HSE06 hybrid DFT predicts that Mn2Fe2CoPd2Ni (Fmmm) (remark: doubtful: the run may have ended in a false, metastable or unconverged electronic or spin state) has a density of states within about 0.4 eV of the Fermi energy of 0.345 states/eV per atom and a spin polarization near EF of -42.61 %.
r2SCAN meta-GGA gives MnRu3 (Pmmn) a volume of 12.8 Å³/atom.
DFT (PBEsol) gives a (010)-oriented surface of La3Ni4Si2 (C2/m, no. 12) (film thickness 8.0 Å) a WF of 3.57 eV.
MVS gives a (110)-oriented surface of TiMnRuSn (F-43m, no. 216) (film thickness 6.5 Å) (remark: doubtful) a density of states within about 0.2 eV of the Fermi energy of 0.626 states/eV per atom, a spin polarization near EF of -14.78 % and a largest atomic spin magnetic moment of 3.903 μ_B.
DFT (PBEsol) gives Ta8Nb (I4/mmm, no. 139) a density of states within about 0.2 eV of the Fermi energy of 1.364 states/eV per atom, a G_Hill of 65.19 GPa, an aggregate Young's modulus Y (VRH) of 176.8 GPa, an elastic constant C11 of 284.1 GPa, an elastic constant C12 of 162.7 GPa and an elastic constant C13 of 164.8 GPa.
r2SCAN meta-GGA gives a neutral vacancy on the aluminum sublattice (next to 1 As and 3 Sb) in GaAl2AsSb2 (Cm, no. 8) (36-atom host supercell) a calculated largest spacing between adjacent energy levels near the Fermi level of 0.816 eV and a calculated ε(lowest unoccupied) − ε(highest occupied) of 0.000 eV.
r2SCAN meta-GGA predicts that arsenic at the sulfur position (site 2 of 2) in Cd2Zn2S3Se (Fmm2, no. 42) (substituted fraction x = 1/12) has a substitution energy E_sub of 2.33 eV.
PET-MAD-S 1.6 (machine-learned potential) gives CdHg2Te3 (F222) an E_form of -0.07 eV atom⁻¹.
r2SCAN meta-GGA predicts that a (10-10)-oriented surface of Ag5Cu4 (P31m, no. 157) (film thickness 12.4 Å) has a WF of 4.07 eV.
HSE06 hybrid DFT gives the (10-10) surface of ZrFeSb (P63mc) (11.2 Å film) a magnetic moment of 0.70 μ_B/atom.
HSE06 hybrid DFT gives Hg substituting for Tl in a sheet of CaTlI3 (1 in 6) a length of lattice vector a of 4.585 angstrom, a unit-cell parameter b of 12.88 angstrom, a vertical distance between the top and bottom atoms of 4.442 angstrom, an average nearest-neighbor distance at the 5-coordinate dopant site of 3.383 angstrom and a change in the in-plane area per atom of -0.396 %.
HISS gives a neutral vacancy on the gold sublattice (next to 8 Au, 2 Mg and 2 Zr) in MgZrAu6 (C2/m, no. 12) (32-atom host supercell) a density of states within about 0.4 eV of the Fermi energy of 0.293 states/eV per atom.
DFT-LDA predicts that Sb substituting for Hf (next to 6 Se) in a sheet of Hf3Zr2S4Se6 (1 in 6) (remark: doubtful) has a WF of 6.21 eV.
Measurements on SrZn2P2 (P-3m1) find an ionisation energy of 5 eV (powder, photoelectron yield spectroscopy). r2SCAN meta-GGA gives the (11-20) surface of SrZn2P2 (P-3m1) (6.1 Å film) a valence band maximum below the vacuum level of 4.01 eV.
PET-OMat-S (machine-learned potential) gives Mo8C3P (P422, no. 89) a maximum zone-centre phonon frequency ω_max of the modelled cell of 580.9 1/cm.
DFT (PBEsol) gives a (10-11)-oriented surface of YFe6Si6 (P6/mmm, no. 191) (film thickness 3.7 Å) a surface energy σ of 2.36 J/m^2.